Simulation summary

orthorhombic scandium indium yttrium nitride (Sc₃InYN₅) (Imm2) by r2SCAN meta-GGA -> softest optical mode frequency at q = 0 (negative if unstable) 104.1 cm-1
KAsF6 (R-3) by HSE06 hybrid DFT -> computed minimum direct band gap 8.150 eV
MgHgPb2As3P (P1) by DFT-LDA (remark: doubtful: it includes the strain energy of another functional's geometry) -> formation energy from the elements 0.02 eV/atom
In7Pb2 (P-31m) by MS-PBEl -> average volume per atom 27.4 Å3/atom
hexagonal intermetallic Pt₅In (P6̄2m) by HSE06 hybrid DFT -> density of states within about 0.2 eV of the Fermi energy 0.780 states/eV per atom
TaCo5 (Cmmm) by r2SCAN meta-GGA -> density of states within about 0.2 eV of the Fermi energy 0.623 states/eV per atom, spin polarisation near the Fermi level -63.33 %, largest single-site spin moment (m_max) 1.747 Bohr magnetons
rhombohedral strontium iridium germanide (SrIrGe₂) (R3̄m), +1.5% biaxial strain parallel to (0001) by GGA-PBEsol -> softest optical mode frequency at q = 0 (negative if unstable) 74.58 cm-1
scheelite-type VYO₄ (I4₁/a), -3% biaxial strain parallel to (100) by r²SCAN+D3(BJ) -> static relative permittivity 15.6 [observed: unstrained VYO4 (I41/amd): static permittivity 11.03 (polycrystal, microwave TE01δ resonator)]